DFT results

Formula; Space group; Case; Functional; Remark; ΔEf [eV/atom]; lab value
β-Si3N4; P63/m; started as P63; PBE+D3(BJ); doubtful: it includes the strain energy of another functional's geometry; -1.2; formation enthalpy -828 kJ/mol (powder, 298.15 K, fluorine combustion calorimetry)